Computed values

With r2SCAN+D3(BJ), we obtain for C14H20AuF12N2O2 [P2/c] an atomic volume of 9.6 Å3/atom.

With SevenNet-l3i5 (machine-learned potential), we obtain for HfSn3S6Se2 [C2] an atomic volume of 25.1 Å3/atom.

Calculations on SrCuO2 [Cmmm] with HSE06 hybrid DFT yield an enthalpy of formation of -1.59 eV per atom.

Calculations on ZrFeOs2B2 [Cmmm] (spins 120° spiral) with r2SCAN meta-GGA yield a magnetic moment of 0.00 μ_B/atom.

With DFT (PBEsol), we obtain for SnLa2MgO6 [R-3, rhombohedral] an electron effective mass m* of 0.69 m0.

With HSE06+D3(BJ), we obtain for IAtCl2 [P-1, triclinic] an electron effective mass m* of 0.86 m0.

Calculations on Al2RhNi [Fm-3m, cubic] with r2SCAN meta-GGA yield an atomic volume of 12.6 Å3/atom.

With HSE06 hybrid DFT, we obtain for BiBa2KO5 [Immm, orthorhombic] an atomic volume of 18.7 Å3/atom.

With TM, we obtain for Pd2ScCaAs2 [P-3m1, trigonal] a computed electronic band gap of 0.00 eV.

With TASK, we obtain for CrAg2O2 [P-3m1, trigonal] (parallel spins) a density of states within about 0.4 eV of the Fermi energy of 0.337 states/eV per atom, a spin polarization near the Fermi level of 86.46 % and a largest atomic spin magnetic moment of 2.921 Bohr magnetons.

With DFT (PBEsol), we obtain for Cd2Al [Immm] a density of states within about 0.4 eV of the Fermi energy of 0.356 states/eV per atom.

Calculations on Co2UGe2 [I4/mmm, tetragonal] with PBEsol+SOC yield a magnetic moment of 0.46 μ_B/atom.

Calculations on Ni2Mn3RuFe2 [R3m, rhombohedral] with r2SCAN meta-GGA (remark: doubtful) yield a magnetic moment of 2.16 μ_B/atom.

Calculations on Pd2EuSi2 [P4/nmm, tetragonal] with MACE-MPA-0 (machine-learned potential) (remark: without LO-TO splitting) yield a highest phonon wavenumber at q = 0 (without LO–TO splitting) of 293 cm⁻¹. As measured, Pd2EuSi2 (tetragonal ThCr2Si2-type, I4/mmm) has a highest zone-centre phonon of 339 cm⁻¹ (single crystal, 300 K, Raman scattering).

Calculations on HgAg2GeSe2Te2 [Ama2, orthorhombic] with DFT-LDA (remark: doubtful: it includes the strain energy of another functional's geometry) yield a total energy with respect to the Fmm2-ordered phase of 79.00 meV atom⁻¹.

Calculations on a sheet of ZrNI with MACE-MPA-0 (machine-learned potential) yield an average in-plane Young's modulus Y2D of 106.9 N/m.

Calculations on V4InAlC2 [P-6m2] with DFT (PBEsol) yield an enthalpy of formation of -0.50 eV per atom.

Calculations on BiAuRb2 [Cmcm, orthorhombic] with DFT (PBEsol) yield a mass per unit volume of 6.272 g/cc, a mean nearest-neighbour distance of 3.147 angstrom, a unit-cell parameter a of 11.14 angstrom, a lattice parameter b of 7.900 angstrom, a lattice parameter c of 6.942 angstrom and an average distance from the Rb site to its 15 nearest neighbors of 4.061 angstrom.

With DFT (PBEsol), we obtain for GaInCr4 [P4/nmm, tetragonal] (remark: doubtful) an enthalpy of formation of 0.10 eV per atom.

Calculations on CdAl4P4Se [R3m] with HSE06 hybrid DFT yield a unit-cell parameter a of 3.920 angstrom, a lattice parameter c of 49.11 angstrom, a mass per unit volume of 3.227 g/cc and a mean nearest-neighbour distance of 2.394 angstrom.

Calculations on Cd2Hg2Se3Te [P3m1] with DFT (PBEsol) yield an enthalpy of formation of -0.35 eV per atom.

Calculations on CI2OS [P2_1/c, monoclinic] with r2SCAN+D3(BJ) yield a computed lowest direct bandgap of 2.301 eV.

Calculations on Al3B2Sb5 [I-4m2, tetragonal] ((001) in-plane biaxial strain of -4.5%, no out-of-plane cell relaxation) with r2SCAN meta-GGA (remark: doubtful: two programs disagree under PBEsol) yield a strain energy per atom of 53.69 meV atom⁻¹.

With MACE-MPA-0 (machine-learned potential), we obtain for CdCa3O4 [Pmmm, orthorhombic] an enthalpy of formation of -2.63 eV per atom.